{"formula": "Sc5AgAu4", "sg": "P4/mmm, no. 123", "xc": "DFT-r2SCAN", "formation enthalpy [eV per atom]": -0.76}
{"formula": "MgBePbSiAs4", "sg": "C2, no. 5", "xc": "PET-MAD-S 1.6+D3(BJ) (machine-learned potential)", "remark": "without LO-TO splitting", "highest Γ-point phonon frequency [cm⁻¹]": 514}
{"formula": "BiSF", "sg": "Pnma, no. 62", "xc": "r2SCAN+D3(BJ)", "K_0 [GPa]": 50}
{"formula": "RhZn2Ga", "sg": "P21/m", "case": "+1% biaxial strain in the (001) plane", "xc": "DFT-PBEsol", "N(E) within ~0.2 eV of E_F [states/eV per atom]": 0.387, "strain-induced change in total energy [meV atom⁻¹]": 1.877, "average of the two in-plane principal stresses (tension taken as positive) [GPa]": 2.426}
{"formula": "Mg2SnSiN4", "sg": "I-4", "xc": "DSH", "calculated band gap [eV]": 4.05}
{"formula": "BaAuSn3", "sg": "I4mm, no. 107", "case": "under biaxial strain of -3% in the (001) plane", "xc": "MACE-MPA-0 (machine-learned potential)", "cell volume per atom [Å³/atom]": 29.3, "measured": "unstrained BaAuSn3 (I4mm): volume 27.75 Å³/atom (293 K, diffraction)"}
{"formula": "Sr2Te3", "sg": "P-1, no. 2", "xc": "DFT-PBEsol", "formation enthalpy [eV per atom]": -1.30}
{"formula": "MoAs2", "sg": "Cmc21, no. 36", "xc": "sX-LDA", "N(E) within ~0.2 eV of E_F [states/eV per atom]": 0.115}